{"compound": "CdSe4Zn3", "space_group": "P-43m", "system": "+0.8% equibiaxial strain in (001)", "experiment": "CdSe4Zn3 (alloy, F-43m): band gap = 2.46 eV (film, 15 K, photoluminescence)", "method": "AM05", "calculated smallest direct gap [eV]": 1.202}
{"compound": "SiO2", "space_group": "P1", "system": "+0.5% biaxial strain in the (001) plane", "method": "PBEsol", "remark": "doubtful", "hole mass (harmonic mean over directions) [m_e]": 4.692}